First-principles data

## MAX-phase Cr2AlC
DFT (PBEsol) results
bulk modulus: 203 GPa
experimental value: bulk modulus = 165 GPa (powder, synchrotron X-ray diffraction in diamond-anvil cell)

## Sc5Se2S6 (P4_332, No. 212)
r²SCAN+rVV10 results
bulk modulus: 56 GPa

## CoSc9Ga2Ta3Nb9O48 (P1, No. 1)
DFT (r2SCAN) results
bulk modulus: 190 GPa

## TiGeO4 (I-4m2, No. 119)
r²SCAN+rVV10 results
bulk modulus: 208 GPa

## Hf4Mo4Re3Cu (P3m1, No. 156)
DFT (r2SCAN) results
bulk modulus: 221 GPa

## Hf2TlB3 (P-6m2, No. 187)
DFT (r2SCAN) results
bulk modulus: 160 GPa

## VBO4 (I4_1/amd, No. 141)
DFT (r2SCAN) results
bulk modulus: 280 GPa

## Sc9Co4Ga2Si (P4/mmm, No. 123)
DFT (r2SCAN) results
bulk modulus: 83 GPa